When Ga2S3 in I41md is calculated with r²SCAN+D3(BJ) (remark: doubtful: it includes the strain energy of another functional's geometry), the formation energy is -0.9 eV/atom. Experiment gives Ga2S3 (Cc) a formation enthalpy of -516 kJ/mol, or -1.07 eV/atom (298 K, thermochemical tables). When Mg2SbN in R-3m is calculated with RPA@r²SCAN, the formation energy is -0.7 eV/atom. When NaAgF₂ in P6₃/mmc is calculated with PBEsol+D3(BJ), the formation energy is -1.8 eV/atom. When BaAgAsO₄ in Cmcm is calculated with LDA (remark: doubtful: it includes the strain energy of another functional's geometry), the formation energy is -1.8 eV/atom.